First-principles data

BeCdSSe (Pmn2_1), under biaxial strain of +2.4% in the (001) plane by HSE06+BSE => refractive index at 589 nm with excitons 2.702
Sc2ZnGa (Fm-3m) by HSEsol => density of states within about 0.2 eV of the Fermi level 0.442 states/eV per atom, mean Fermi velocity 4.712 10⁵ m/s
Al2AgLiSe4 (I-42m), under +5.4% shear between [110] and [001] by DFT-r2SCAN => calculated band gap 2.1 eV
ordered Sc0.6In0.4N (Immm) by DFT (LDA) => energy of formation -1.4 eV per atom
SnRhZrLi (F-43m) by DFT-PBEsol => elastic constant C44 95.39 GPa, Poisson's ratio (Hill average) 0.275, longitudinal speed of sound in a polycrystal 5.379 km/s, transverse speed of sound in a polycrystal 2.995 km/s, elastic Debye temperature 391.1 K
MgLiKS2 (I-4m2) by DFT-PBEsol => static permittivity 11
Ca2Pt3Sn (R-3m) by DFT-PBEsol => calculated band gap 0.0 eV
ordered CdSnS0.5SeTe0.5 (Pmm2) by DFT-HSE06 => energy of formation -0.4 eV per atom
Ir2CuAl (Fm-3m) by DFT-r2SCAN => volume 13 Å³ per atom
AlCsF4 (P4/mmm) by PET-MAD-S 1.6 (machine-learned potential) => volume 15 Å³ per atom [experiment: AlCsF4 (P-62m): volume = 16.12 Å³/atom (diffraction)]
BaCaSbF (P4/nmm), on the lattice of BaCaAsF by DFT-PBEsol => calculated smallest direct gap 1.027 eV
AlZn3Pd4 (I4/mmm) by TM (remark: doubtful: the cell isn't fully relaxed) => volume 14 Å³ per atom